{"compound": "FeNi2", "space_group": "Cmmm", "experiment": "FeNi2 (alloy, Fm-3m): saturation moment per atom 1.444 μB (2 K, SQUID)", "method": "DFT-LDA", "magnetic moment per atom [μB/atom]": 1.4}
{"compound": "Sc₂YLaO₆", "space_group": "P3̄m1, No. 164", "system": "(0001) biaxial strain, ε = -1%", "method": "GGA-PBE", "theoretical direct band gap [eV]": 3.247}
{"compound": "NbSI₂", "system": "2D sheet", "method": "DFT-LDA", "theoretical band-gap energy [eV]": 0.4}
{"compound": "AlSrLi₃Te₄", "space_group": "P4̄3m, No. 215", "system": "(001) biaxial strain, ε = +2%", "method": "r²SCAN", "directional harmonic mean hole mass ⟨1/mh*⟩⁻¹ [m₀]": 0.828}